Calculated properties

According to DFT-HSE06, Nb3Mo3Ni2 [P4mm] has a mean atomic volume of 15.1 Å^3/atom.
According to DFT-r2SCAN, hexagonal BaCo3Cu2 [No. 191] has a polycrystalline transverse sound velocity of 1.997 km/s and a Debye temperature ΘD from the average sound velocity of 265.2 K.
At the DFT (LDA) level, monoclinic LiH2I [No. 11] ((001) in-plane biaxial strain of +1.5%, no out-of-plane cell relaxation) shows a computed direct band gap of 4.614 eV.
According to DFT-r2SCAN, orthorhombic HfSnO4 [No. 65] has a mean atomic volume of 12.3 Å^3/atom.
According to DFT-HSE06, rhombohedral MgMnRu2 [No. 166] (remark: doubtful) has a mean atomic volume of 14.4 Å^3/atom.
According to DFT-HSE06, VCu [P4/mmm] has an E_form of 0.20 eV/atom.
At the PBEsol+D3 level, triclinic C12H14N4O6Cd [No. 2] shows a computed direct band gap of 2.521 eV.
At the MACE-MPA-0 (machine-learned potential) level, tetragonal InMn2Rh3 [No. 123] (+1.6% [001] uniaxial strain) shows an energy difference ΔE with respect to the unstrained lattice of 1.297 meV/atom and a uniaxial stress (tension positive) of 1.682 GPa.
At the DFT-r2SCAN level, tetragonal Al2Te3 [No. 109] (+3.6% [110] uniaxial strain) shows an energy difference ΔE with respect to the unstrained lattice of 2.805 meV/atom and a uniaxial stress (tension positive) of 0.750 GPa.
At the DFT-PBEsol level, tetragonal SnGe9Si2 [No. 115] shows a mean atomic volume of 23.1 Å^3/atom.
According to DFT-PBEsol, Ag2ZnSiS2Te2 [C2] has a computed direct band gap of 0.634 eV.
According to DFT-r2SCAN, tetragonal Ti2WC2 [No. 127] (remark: without LO-TO splitting) has a highest-frequency Γ mode without LO–TO splitting of 630 cm⁻¹.
At the r²SCAN+D3(BJ) level, monoclinic HfZr2PtSe8 [No. 12] shows an average electron effective mass of 0.75 m_e.
According to DFT-PBEsol, orthorhombic Sc2TaCo [No. 44] has a density of electronic states g(E) within roughly 0.2 eV on either side of the Fermi level of 0.926 states/eV per atom and a mean carrier speed at the Fermi energy of 2.540 10⁵ m/s.
At the r²SCAN+D3(BJ) level, monoclinic CaCuAuSn2 [No. 13] (remark: doubtful: it includes the strain energy of another functional's geometry) shows an E_form of -0.42 eV/atom.
According to DFT-r2SCAN, Pb3Se4 [Pbam] has a crystallographic density Dx of 7.274 g/cm³, an average nearest-neighbor distance ⟨dNN⟩ of 2.847 angstrom, an a of 8.273 angstrom, a unit-cell edge length b of 12.15 angstrom, a lattice parameter c of 4.259 angstrom and an average distance from the Se site to the atoms in its nearest-neighbour shell of 3.018 angstrom.
At the DFT-r2SCAN level, orthorhombic Sc2Ni2Ge3 [No. 63] shows a distance from Ni to its farthest first-shell neighbor of 2.883 angstrom.
At the GAM level, monoclinic MnFe2PtPd2 [No. 10] (in the MnFe2PtNi2 lattice) shows a density of electronic states g(E) within roughly 0.2 eV on either side of the Fermi level of 0.587 states/eV per atom, a near-EF spin polarization of -48.84 % and a maximum atom-resolved spin moment of 3.577 μ_B.
At the DFT-r2SCAN level, monoclinic Sc5Ni [No. 12] (under an applied pressure of 8 GPa) shows an a of 10.71 angstrom, a unit-cell edge length b of 3.239 angstrom, a lattice parameter c of 7.283 angstrom, a crystallographic density Dx of 4.006 g/cm³, an average nearest-neighbor distance ⟨dNN⟩ of 2.721 angstrom and a shortest Sc–neighbor distance in the first coordination shell of 2.598 angstrom.
According to DFT-PBEsol, rhombohedral Pt4Ni3 [No. 146] (magnetic moments reversed on every other (0001) plane) has a density of electronic states g(E) within roughly 0.4 eV on either side of the Fermi level of 1.830 states/eV per atom, a maximum atom-resolved spin moment of 0.194 μ_B and a relative energy E_rel (FM-initialized state taken as zero) of 31.57 meV per Ni atom.
According to DFT-PBEsol, tetragonal PbZnSe2 [No. 123] has a mean atomic volume of 23.7 Å^3/atom.
According to DFT (LDA), hexagonal HfTe [No. 187] has a mean atomic volume of 22.1 Å^3/atom.
At the PET-MAD-S 1.6+D3(BJ) (machine-learned potential) level, Bi4Sc4Se8TeS3 [Pm] shows a lowest q = 0 optical phonon frequency ν_opt (minus sign if imaginary) of 17.18 cm⁻¹.
According to DFT-PBEsol, rorisite (CaFCl) [No. 129] has a mean atomic volume of 16.7 Å^3/atom. Experiment gives it a volume of 17.23 Å³/atom (diffraction).